{"compound": "OsCsH₂Br₈", "space_group": "P-1, triclinic", "method": "r2SCAN+rVV10", "rms displacement along one axis at 298 K (Cs) [Å]": 0.184, "rms displacement along one axis at 298 K (Os) [Å]": 0.140, "rms displacement along one axis at 298 K (H) [Å]": 0.235, "rms displacement along one axis at 298 K (Br) [Å]": 0.177}
{"compound": "InGa2N3", "space_group": "Cmc21", "method": "r²SCAN", "elastic constant (C44) [GPa]": 81.9, "elastic constant (C55) [GPa]": 78.9, "elastic constant (C66) [GPa]": 89.4}
{"compound": "BiGaNi₂Ti₂", "space_group": "I-42d, tetragonal", "method": "r²SCAN", "largest longitudinal e [C/m²]": 0.63, "largest longitudinal d [pC/N]": 4.3, "largest shear d [pC/N]": 8.3, "size of hydrostatic d [pC/N]": 0.0, "largest longitudinal g [mV m/N]": 16.3, "largest thickness coupling k2 [%]": 0.7}
{"compound": "Sr2ScGaSe5", "space_group": "Cmc21", "system": "at 300 K", "method": "r2SCAN+rVV10", "frequency below which heat is carried in 100 nm grains (50%) [cm-1]": 54, "frequency below which heat is carried in 100 nm grains (90%) [cm-1]": 137}
{"compound": "KCu(CO3)F", "space_group": "Pmc21", "method": "r²SCAN", "remark": "without LO-TO splitting", "top optical phonon [cm⁻¹]": 1567}
{"compound": "V₂Mg₃O₈", "space_group": "R-3m, rhombohedral", "method": "r²SCAN", "vibrational free energy (50 K) [meV/atom]": 78, "vibrational free energy (100 K) [meV/atom]": 77, "vibrational free energy (200 K) [meV/atom]": 71, "vibrational free energy (298 K) [meV/atom]": 59, "vibrational free energy (600 K) [meV/atom]": -14, "vibrational free energy (1000 K) [meV/atom]": -164}
{"compound": "SrNb₂O₁₁P₂", "space_group": "R-3m, rhombohedral", "system": "conduction electrons", "method": "r2SCAN + SOC", "Seebeck coefficient at 900 K (doping 1e+18 per cm³) [μV/K]": -780, "Seebeck coefficient at 900 K (doping 1e+19 per cm³) [μV/K]": -582, "Seebeck coefficient at 900 K (doping 1e+20 per cm³) [μV/K]": -388, "Seebeck coefficient at 900 K (doping 1e+21 per cm³) [μV/K]": -211}
{"compound": "MoRu3", "space_group": "P-6m2", "method": "r²SCAN", "zero point swelling [% of volume]": 0.28, "volume at 300 K [Å³/atom]": 14.12, "density at 300 K [g/cm³]": 11.73, "static bulk modulus [GPa]": 313, "bulk modulus at 0 K [GPa]": 309, "bulk modulus at 300 K [GPa]": 304}
{"compound": "UCs₂O₂Br₄", "space_group": "P2₁/c, monoclinic", "method": "r2SCAN+rVV10", "mean on site force constant (Cs) [N/m]": 26, "mean on site force constant (U) [N/m]": 686, "mean on site force constant (O) [N/m]": 252, "mean on site force constant (Br) [N/m]": 51}
{"compound": "Mo3Sb7", "space_group": "Im-3m", "method": "r²SCAN", "rms displacement along one axis at 0 K (Mo) [Å]": 0.033, "rms displacement along one axis at 0 K (Sb) [Å]": 0.037}
{"compound": "Ag₂LaO₄", "space_group": "C2/c, monoclinic", "method": "r²SCAN", "volume [Å³ per atom]": 13.8}
{"compound": "InAsO4", "space_group": "Pnma", "system": "at 300 K", "method": "r²SCAN", "lattice thermal conductivity (a) [W/(m K)]": 4.9, "lattice thermal conductivity (b) [W/(m K)]": 5.1, "lattice thermal conductivity (c) [W/(m K)]": 4.7}
{"compound": "scheelite-type ZrSiO₄", "method": "r²SCAN", "rms displacement along one axis at 298 K (Zr) [Å]": 0.052, "rms displacement along one axis at 298 K (Si) [Å]": 0.053, "rms displacement along one axis at 298 K (O) [Å]": 0.065}
{"compound": "AgYCaSe₃", "space_group": "P2₁/m, monoclinic", "method": "r²SCAN", "rms displacement at 298 K (Ag, a) [Å]": 0.159, "rms displacement at 298 K (Ag, b) [Å]": 0.125, "rms displacement at 298 K (Ag, c) [Å]": 0.125, "rms displacement at 298 K (Ca, a) [Å]": 0.113, "rms displacement at 298 K (Ca, b) [Å]": 0.106, "rms displacement at 298 K (Ca, c) [Å]": 0.145}
{"compound": "Be₂TeSe", "space_group": "I-42d, tetragonal", "method": "r²SCAN", "strongest infrared line [cm-1]": 472, "strongest infrared line's intensity [km/mol]": 1163, "total infrared intensity [km/mol]": 1732, "highest polar longitudinal frequency [cm-1]": 531}
{"compound": "Heusler AlTiNi₂", "method": "r²SCAN", "plasma energy [eV]": 4.4, "root mean square Fermi speed [×10⁶ m/s]": 0.33, "coupling weighted logarithmic mean phonon energy [meV]": 14, "coupling weighted root mean square phonon energy [meV]": 17, "lambda times mean square phonon energy [meV²]": 180, "phonon energy below which half of lambda lies [meV]": 14}
{"compound": "KSbP₂O₈", "space_group": "R-3, rhombohedral", "system": "mobile holes (h⁺)", "method": "r2SCAN + SOC", "Seebeck coefficient at 300 K (doping 1e+18 per cm³) [μV/K]": 725, "Seebeck coefficient at 300 K (doping 1e+19 per cm³) [μV/K]": 527, "Seebeck coefficient at 300 K (doping 1e+20 per cm³) [μV/K]": 332, "Seebeck coefficient at 300 K (doping 1e+21 per cm³) [μV/K]": 156}
{"compound": "CsHSi₂O₅", "space_group": "Pnma, orthorhombic", "method": "r²SCAN", "nearest neighbours (H–O) [Å]": 1.20, "nearest neighbours (Si–O) [Å]": 1.59, "nearest neighbours (Cs–O) [Å]": 3.07}
{"compound": "Ni₃Ca₄C₅", "space_group": "C2/m, monoclinic", "system": "mobile holes (h⁺)", "method": "HSE06 + SOC", "Seebeck coefficient at 900 K (doping 1e+18 per cm³) [μV/K]": -16, "Seebeck coefficient at 900 K (doping 1e+19 per cm³) [μV/K]": -16, "Seebeck coefficient at 900 K (doping 1e+20 per cm³) [μV/K]": -15, "Seebeck coefficient at 900 K (doping 1e+21 per cm³) [μV/K]": -7}
{"compound": "NiY₆Br₁₀", "space_group": "P-1, triclinic", "system": "conduction electrons", "method": "r2SCAN + SOC", "remark": "The undoped crystal's own electrons and holes change the coefficient by 10 μV/K or more up to 10¹⁸ per cm³ at 600 K and up to 10¹⁹ at 900 K, and the second set's often at heavier doping and lower temperature too. Those values hang on the gap, and on giving electrons and holes the same relaxation time. r2SCAN usually makes a gap too narrow. HSE06 gives these bands a gap of 0.86 eV", "highest power factor over relaxation time (300 K) [×10¹⁰ W/(m K² s)]": 12, "highest power factor over relaxation time (600 K) [×10¹⁰ W/(m K² s)]": 25, "highest power factor over relaxation time (900 K) [×10¹⁰ W/(m K² s)]": 31}
{"compound": "Sc₄C₂SbSe", "space_group": "P-6m2, hexagonal", "method": "PBEsol + SOC", "resistivity rise at 300 K [% per K]": 0.35, "resistivity at 77 K [μΩ cm]": 13, "resistivity of 8nm wire along best of three axes at 300 K [μΩ cm]": 61, "current weighted mean free path at 300 K [nm]": 7.1, "Drude lifetime at 300 K [fs]": 7.9, "electronic thermal conductivity by Wiedemann Franz at 300 K [W/(m K)]": 12}
{"compound": "W₂SrBaO₈", "space_group": "I-4m2, tetragonal", "method": "r²SCAN", "strongest infrared line [cm-1]": 827, "strongest infrared line's intensity [km/mol]": 2562, "total infrared intensity [km/mol]": 6198, "highest polar longitudinal frequency [cm-1]": 919}
{"compound": "Ni2WSe4", "space_group": "I-42m", "system": "at 600 K", "method": "r2SCAN+rVV10", "median speed (heat carriers along the worst direction) [km/s]": 1.0, "median lifetime (heat carriers along the worst direction) [ps]": 16}
{"compound": "AuLaGe", "space_group": "P6₃mc, hexagonal", "method": "r2SCAN + SOC", "remark": "The undoped crystal's own electrons and holes change the coefficient by 10 μV/K or more up to 10²⁰ per cm³ at 300 K, up to 10²⁰ at 600 K and up to 10²¹ at 900 K, and the second set's often at heavier doping and lower temperature too. Those values, of which some even have their sign reversed, hang on the overlap, and on giving electrons and holes the same relaxation time. r2SCAN can close a real gap", "undoped conductivity over relaxation time (300 K) [×10¹⁸ per Ω m s]": 51, "undoped conductivity over relaxation time (600 K) [×10¹⁸ per Ω m s]": 54, "undoped conductivity over relaxation time (900 K) [×10¹⁸ per Ω m s]": 58}
{"compound": "Zn₅La", "space_group": "P6/mmm, hexagonal", "method": "r²SCAN", "highest phonon frequency [cm-1]": 230, "mean phonon frequency [cm-1]": 126, "Debye temperature of the mean phonon frequency [K]": 242, "widest phonon gap [cm-1]": 0, "zero point energy [meV/atom]": 23.4, "isochoric specific heat at 298 K [J/(g K)]": 0.311}
{"compound": "InCaBr₃", "space_group": "Cmcm, orthorhombic", "method": "r2SCAN+rVV10", "volume [Å³ per atom]": 31.7}
{"compound": "chalcopyrite-ordered GaInAs₂", "system": "mobile holes (h⁺)", "method": "r2SCAN + SOC", "remark": "The undoped crystal's own electrons and holes change the coefficient by 10 μV/K or more up to 10¹⁸ per cm³ at 600 K and up to 10¹⁹ at 900 K, and the second set's often at heavier doping and lower temperature too. Those values, of which some even have their sign reversed, hang on the gap, and on giving electrons and holes the same relaxation time. r2SCAN usually makes a gap too narrow. HSE06 gives these bands a gap of 0.80 eV", "highest power factor over relaxation time (with a coefficient of at least 100 microvolt per K, 300 K) [×10¹⁰ W/(m K² s)]": 5.8, "highest power factor over relaxation time (with a coefficient of at least 100 microvolt per K, 600 K) [×10¹⁰ W/(m K² s)]": 27}
{"compound": "In₂S₃", "space_group": "P6₁, hexagonal", "method": "r2SCAN+rVV10 and r2SCAN", "remark": "signs depend on the cell's orientation", "piezoelectric stress coefficient (e14) [C/m²]": -0.02, "piezoelectric stress coefficient (e15) [C/m²]": -0.04, "piezoelectric stress coefficient (e31) [C/m²]": 0.04, "piezoelectric stress coefficient (e33) [C/m²]": 0.37}
{"compound": "C49 TiSi2", "space_group": "Cmcm", "expt.": "density = 3.85 g/cm³ (C49, X-ray); TiSi2 (Fddd): volume = 14.14 Å³/atom (diffraction), bulk modulus = 148.9 GPa (single crystal, Hill average of Nakamura's measured elastic constants)", "method": "r²SCAN", "zero point swelling [% of volume]": 0.69, "volume at 300 K [Å³/atom]": 14.32, "density at 300 K [g/cm³]": 4.02, "static bulk modulus [GPa]": 130, "bulk modulus at 0 K [GPa]": 127, "bulk modulus at 300 K [GPa]": 125}
{"compound": "Na6Pb3P4S16", "space_group": "R3m", "method": "r²SCAN", "remark": "signs depend on the cell's orientation", "electrons' part of the Pockels coefficient (r33) [pm/V]": 2.20, "electrons' part of the Pockels coefficient (r22) [pm/V]": 2.43, "electrons' part of the Pockels coefficient (r13) [pm/V]": 0.85, "electrons' part of the Pockels coefficient (r51) [pm/V]": 0.94}
{"compound": "CdC₂H₃PO₃·H₂O", "space_group": "Pmn2₁, orthorhombic", "method": "r2SCAN+rVV10", "nearest neighbours (H–O) [Å]": 0.98, "nearest neighbours (H–C) [Å]": 1.08, "nearest neighbours (P–O) [Å]": 1.51, "nearest neighbours (Cd–O) [Å]": 2.20}
{"compound": "Bi₄Au₃La₃", "space_group": "I-43d, cubic", "method": "r2SCAN+rVV10", "rms displacement along one axis at 298 K (La) [Å]": 0.091, "rms displacement along one axis at 298 K (Au) [Å]": 0.104, "rms displacement along one axis at 298 K (Bi) [Å]": 0.088}